Compound & Space group & System & Functional & Remark & Highest optical phonon frequency at Γ [cm-1] & measured \\
\hline
CdTl4Sb4Se & R3m & - & SevenNet-l3i5 (machine-learned potential) & without LO-TO splitting & 150 & - \\
TaRh$_{2}$Al & P4/mmm & - & DFT-PBEsol & without LO-TO splitting & 339 & - \\
MgLa2Y & P4mm & +1.6% biaxial strain in the (001) plane, other dimensions held & DFT-PBEsol & without LO-TO splitting & 196 & - \\
1T-niobium ditelluride & P$\bar{3}$m1 & -1.5% uniaxial strain along [1-100], other dimensions held & rev-vdW-DF2 & without LO-TO splitting & 255 & unstrained NbTe2 (monoclinic distorted 1T, C2/m): highest zone-centre phonon 254.1 cm⁻¹ (Raman spectroscopy) \\
PtCu & Pmmn & - & DFT-r2SCAN & without LO-TO splitting & 214 & - \\
AuIn & Pm-3m & - & DFT-HSE06 & without LO-TO splitting & 77 & - \\
In$_{2}$Ga$_{2}$AsSb$_{3}$ & Pmm2 & +2% biaxial strain in the (100) plane & SG4 & without LO-TO splitting & 216 & - \\
NbCoSi & F$\bar{4}$3m & - & DFT-r2SCAN & without LO-TO splitting & 336 & - \\
MgNbCu$_{4}$ & F$\bar{4}$3m & - & DFT-PBEsol & without LO-TO splitting & 343 & - \\
KNaMgTe2 & I-4m2 & - & DFT-PBEsol & without LO-TO splitting & 247 & - \\
IrRhPt$_{10}$ & I4/mmm & -1.5% biaxial strain in the (001) plane & PET-OMAD-S (machine-learned potential) & without LO-TO splitting & 212 & - \\
La$_{4}$Cd$_{3}$Ga & R$\bar{3}$m & - & DFT-PBEsol & without LO-TO splitting & 121 & - \\